DFT results

When B2 TlMg is calculated with PET-OMAD-S (machine-learned potential), the cell volume per atom is 24 Å3/atom. Experiment gives it a volume of 23.88 Å³/atom (diffraction).

When TaMo3 (P4/mmm) is calculated with PET-MAD-S 1.6 (machine-learned potential), the cell volume per atom is 16 Å3/atom.